Measurements on SiC (α, P63mc) find an electron mass of 0.6 m_e (averaged effective mass). At the HISS level, SiC [R3m] shows an electron effective mass of 0.32 m_e.
At the PBEsol level, W substituting for Zr (W_Zr) in ZrNbCo4 [F-43m] (1/4 substitution) shows a substitution energy of 0.86 eV.
According to r2SCAN, a neutral Au-site vacancy (V_Au) in InAuAs2 [C2/m] (supercell of 36 atoms) has a density of states within about 0.4 eV of the Fermi level of 0.260 states/eV per atom.
According to PBEsol, CsKPb2Br6 [Amm2] has a formation energy of -1.40 eV/atom.
At the HSE06@PBE level, a (10-10) film of CdSe (about 11 Å thick, with Te for the outermost Se) shows an electron affinity of 4.05 eV.
At the r2SCAN+SOC level, Mo substituting for W (Mo_W) in HfWTi2O8 [P-4m2] (1/4 substitution) (remark: doubtful) shows a substitution energy of -0.54 eV.
According to PBEsol, a neutral Pt-site vacancy (V_Pt) in PtPdAgB [R3m] (vs. pure elements, 28 atoms/cell) has a formation energy of 1.47 eV.
According to HSE06, the (100) surface of ZrFeNiSi2 [I-4m2] (3.7 Å film) (remark: doubtful) has a work function of 4.06 eV.
At the PBEsol level, the (110) face of W3MoCr2 [P4/mmm] (t_film = 6.5 Å) shows a surface energy of 3.45 J/m2.
According to PET-OMat-S (machine-learned potential), Zr4FeNiAs2 [Pm] has a volume of 17.8 Å³/atom.
At the r2SCAN level, the (001) surface of In2ZrCl6 [C2/m] (5.7 Å film) shows an electron affinity of 4.03 eV.
According to r2SCAN, the (001) face of CrB-type MnB (t_film = 4.4 Å) has a density of states within about 0.2 eV of the Fermi level of 0.477 states/eV per atom, a spin polarisation near the Fermi level of -20.36 % and a largest spin moment on one atom of 3.113 μB.
At the r2SCAN level, Bi substituting for Sn (Bi_Sn) in Al2SnTe [I-42d] (1/8 substitution) shows a calculated widest gap near the Fermi level of 1.152 eV and a calculated gap between filled and empty levels of 0.000 eV.
At the HSE06 level, the (110) face of Ni3AgAl4 [P4/mmm] (t_film = 10.2 Å) shows a density of states within about 0.2 eV of the Fermi level of 0.257 states/eV per atom.
At the r2SCAN level, neutral H in an interstitial position (H_i) in WPt2Ni2 [C2/m] (supercell of 30 atoms) shows a density of states within about 0.4 eV of the Fermi level of 0.752 states/eV per atom.
According to LDA, HfZrTi4N6 [P3m1] has a density of states within about 0.4 eV of the Fermi level of 0.397 states/eV per atom.
At the r2SCAN level, Fe5Co3 [P4/mmm] shows a density of states within about 0.4 eV of the Fermi level of 0.331 states/eV per atom, a spin polarisation near the Fermi level of -18.36 % and a largest spin moment on one atom of 2.971 μB.
According to r2SCAN+SOC, Hf substituting for Sc (Hf_Sc) in CaScPt2Ga2 [P-3m1] (1/6 substitution) has a density of states within about 0.4 eV of the Fermi level of 0.515 states/eV per atom.
According to r2SCAN+SOC, Ca2RuIrO6 [C2/m] has a magnetic moment of 0.22 μB/atom.
At the r2SCAN level, Si substituting for N (Si_N) in CsC2N2I3 [Pmmn] (1/8 substitution) shows a lattice constant a of 6.823 Å, a lattice constant b of 16.57 Å, a lattice constant c of 4.755 Å, a mean distance from the doped site to its nearest neighbour of 1.689 Å and a change in volume per atom of 2.138 %.
At the LDA level, the (100) face of CsRbBi2S4 [C2] (t_film = 19.6 Å) (remark: doubtful: it includes the strain energy of another functional's geometry) shows a surface energy of 0.23 J/m2.
At the PBEsol level, a neutral Au vacancy in AuSn3Sb2 [I4/mmm] (30-atom cell) shows a density of states within about 0.4 eV of the Fermi level of 0.506 states/eV per atom.
In the lab, undoped KCuZrSe3 (Cmcm) shows a band gap of 0.9 eV (powder, diffuse reflectance). At the HSE06 level, Bi substituting for Se (3-fold site) in KCuZrSe3 [Cmcm] (1 in 18) shows a calculated widest gap near the Fermi level of 0.516 eV and a calculated gap between filled and empty levels of 0.000 eV.
At the r2SCAN+rVV10 level, Co3Si7 [Im-3m] shows a formation energy of -0.27 eV/atom.
At the r2SCAN0 level, CsKAs2P [Fmmm] shows a calculated widest gap near the Fermi level of 1.658 eV and a calculated gap between filled and empty levels of 1.658 eV.
According to r2SCAN, HfZrTiNi4As4 [Pm] (remark: doubtful: the average over energy may be far from the value at the Fermi level itself, and can even change the other way) has a density of states within about 0.4 eV of the Fermi level of 0.371 states/eV per atom.
At the PBEsol+D3 level, a neutral Ga-site vacancy (V_Ga) (site 1 of 3) in Ga3Al4P6As [Cm] (supercell of 28 atoms) (remark: doubtful: the moment doesn't fit the electron count, so bands are partly filled on this k-mesh) shows a net spin moment of the cell of 1.268 μB and a largest spin moment on one atom of 0.397 μB.
At the HSE12 level, SrIrBN [P4/nmm] shows a density of states within about 0.2 eV of the Fermi level of 0.211 states/eV per atom.
At the HSE12s level, the (10-11) face of Ru6Pt [R-3m] (t_film = 9.3 Å) (remark: doubtful: it includes the strain energy of another functional's geometry) shows a surface energy of 3.02 J/m2.
At the LDA level, the (010) face of Bi3AsTe3 [P2_1/m] (t_film = 4.3 Å) shows a calculated band gap of 0.28 eV.
At the r2SCAN level, B substituting for C (B_C) in Sc4GeC2Bi [P-6m2] (1/8 substitution) (remark: doubtful: the cells may differ in a second way, such as a distortion that only some of them made, so their differences needn't come from the stated change) shows a density of states within about 0.4 eV of the Fermi level of 0.289 states/eV per atom.
At the MS0 level, Au substituting for Rh (Au_Rh) (5-fold site) in La2Rh3ZnSi4 [P-4m2] (1/12 substitution) (remark: doubtful: it includes the strain energy of another functional's geometry) shows a substitution energy of 0.36 eV.